DFT results

r²SCAN+rVV10 predicts that K2ReCl6 (potassium rhenium chloride) [P4/mmm, #123] has a ΔE_f of -1.4 eV per atom. In the lab, K2ReCl6 (Fm-3m) shows a formation enthalpy of -1333 kJ/mol (solution thermochemistry).
r2SCAN gives intermetallic Eu2Rh3Ir [P63/mmc, #194] a ΔE_f of -0.5 eV per atom.
r²SCAN+U gives CrSb3O6 [R3m, #160] a ΔE_f of -1.6 eV per atom.
r2SCAN gives Na2Li3AuS3 (sodium lithium gold sulfide) [Cccm, #66] a ΔE_f of -1.2 eV per atom.